Simulation summary

rhodium monoarsenide (F-43m) by r²SCAN+rVV10 => ΔH_f -0.2 eV per atom
GdScGe (I4/mmm) by PBE => largest local moment 7.20 μ_B, saturation magnetic polarisation J_s 1.28 T, magnitude of the spin polarisation P at the Fermi energy 26 %, energy gain of the FM state over the most stable alternative spin configuration 21 meV per magnetic atom; vs lab value: saturation moment per atom = 2.333 μB (approximate)
B2 ScCd (Pm-3m) by derived from the RPA on formation and cohesion (on PBEsol's orbitals) => RPA formation energy of the compound per Cd atom -0.67 eV
RbRaBr3 (Pnma) by HSE06 => theoretical bandgap 5.0 eV
bismuthyl iodide (P4/nmm) by PBE => theoretical bandgap 1.5 eV; vs lab value: band gap = 1.75 eV (tetragonal matlockite (PbFCl type))
Ta3Si2B4 (Immm), no spin by PBE => theoretical bandgap 0.0 eV
KCrAs (P4/nmm) by r2SCAN => ΔH_f -0.4 eV per atom
LiH5TeO6 (P1), spin-paired calculation by r²SCAN+rVV10 => mass density 3.58 g/cc, cohesive energy E_c 3.76 eV per atom
LiZnMn2S4 (Pc), transition: Curie by r²SCAN linear response, Monte Carlo => Curie temperature from linear-response exchange parameters 120 K
RaSr2I6 (P-31m) by r²SCAN+rVV10 => magnetic moment per atom 0.0 μB/atom
CsNa2BO3 (Pmmn) by PBE => magnetic moment per atom 0.0 μB/atom
ferrous oxide (R-3m) by r²SCANh => magnetic moment per atom 0.0 μB/atom
Cs2CdGeCl6 (Fm-3m) by r2SCAN => mass density 3.75 g/cc, energy relative to competing phases 23 meV per atom, cohesive energy E_c 3.05 eV per atom
Cu5Co3Mn2S8 (I-42m) by r2SCAN => ΔH_f -0.4 eV per atom
BaF2 (P63/mmc) by r2SCAN => mass density 5.77 g/cc, energy relative to competing phases 95 meV per atom, cohesive energy E_c 5.35 eV per atom; vs lab value: BaF2 (Fm-3m): density = 4.89 g/cm³ (undoped), cohesive energy = 367.4 kcal/mol
NbVO4 (P-42_1m) by r²SCAN+rVV10 => magnetic moment per atom 0.0 μB/atom